When cubic CaF2 is calculated with AM05 (remark: doubtful: it includes the strain energy of another functional's geometry), the formation energy is -3.88 eV per atom. Experimentally, it has a formation enthalpy of -1228 kJ/mol (298 K).

We ran r2SCAN meta-GGA on SnCd2SiP4 (space group I-4) and found that its harmonic average of the effective mass of holes over crystal directions is 0.318 mₑ.

We ran rVV10 on ordered Si0.75Ge0.25S2 (space group P1) and found that its formation energy is -0.67 eV per atom.

When ScAl3C3 (space group P63/mmc) is calculated with evGW@r2SCAN, the calculated energy band gap is 1.06 eV.

We ran rVV10+SOC on AlGa3P2Sb2 (space group Cmm2) and found that its isotropic shear modulus μ (Hill approximation) is 33.92 GPa, its isotropic Young's modulus in the Voigt–Reuss–Hill (VRH) scheme is 84.60 GPa, its Hill-averaged Poisson ratio is 0.247, its empirically predicted hardness H_V is 5.122 GPa, its aggregate compressional wave velocity V_P is 4.785 km/s and its isotropic aggregate V_S is 2.774 km/s.

We ran DFT (PBEsol) on AlCuCl4 (space group I-4) (remark: without LO-TO splitting) and found that its highest phonon wavenumber at q = 0 (without LO–TO splitting) is 468 1/cm.

When In3Te4 (space group R-3m) (under uniaxial strain of +1.5% in the [1-100] direction) is calculated with rVV10, the average volume per atom is 32.5 Å3/atom.

When AlB2-type ScB2 (space group P6/mmm) ((0001)-plane biaxial strain: +0.8%) is calculated with DFT-LDA, the average volume per atom is 9.7 Å3/atom. Experimentally, unstrained ScB2 (P6/mmm) has a volume of 10.08 Å³/atom (diffraction).

When CdCaOSe (space group P6_3mc) is calculated with SG4, the wavenumber of the lowest-lying optical phonon at the Brillouin zone centre (negative if imaginary) is 44.73 1/cm.

When SrAuO2 (space group C2/m) is calculated with HSE06 hybrid DFT, the calculated energy band gap is 3.04 eV.

We ran r2SCAN+D3(BJ) on tetragonal SnO (under uniaxial strain of -2% in the [110] direction) and found that its DOS within ~0.2 eV of E_F is 0.037 states/eV per atom, its energy relative to the unstrained structure is 4.217 meV atom⁻¹ and its longitudinal stress in uniaxial tension (+) or compression (−) is -3.951 GPa.

When Nb5Ge (space group Cmmm) is calculated with HSE06 hybrid DFT, the isotropic aggregate V_S is 2.631 km/s and the elastic-constant Debye temperature T_D is 340.7 K.

When CuIn2O4 (space group P4/ncc) (with the lattice vectors of Bi2CuO4) is calculated with HSE06 hybrid DFT, the calculated energy band gap is 1.90 eV.

When BaSrAg2P2 (space group P-3m1) (-3.6% biaxial strain in the (0001) plane, other dimensions held) is calculated with N12, the energy relative to the unstrained structure is 39.17 meV atom⁻¹ and the avg. in-plane stress (+ = tension) is -7.988 GPa.

We ran PET-MAD-S 1.6 (machine-learned potential) on Al2NP (space group P3m1) and found that its single-crystal elastic constant C44 is 58.63 GPa, its Hill-averaged Poisson ratio is 0.281, its empirically predicted hardness H_V is 9.577 GPa, its aggregate compressional wave velocity V_P is 8.700 km/s, its isotropic aggregate V_S is 4.797 km/s and its elastic-constant Debye temperature T_D is 646.8 K.

We ran DFT-LDA on NiCoBaSb2 (space group I-4m2) (remark: doubtful: it includes the strain energy of another functional's geometry) and found that its formation energy is -0.43 eV per atom.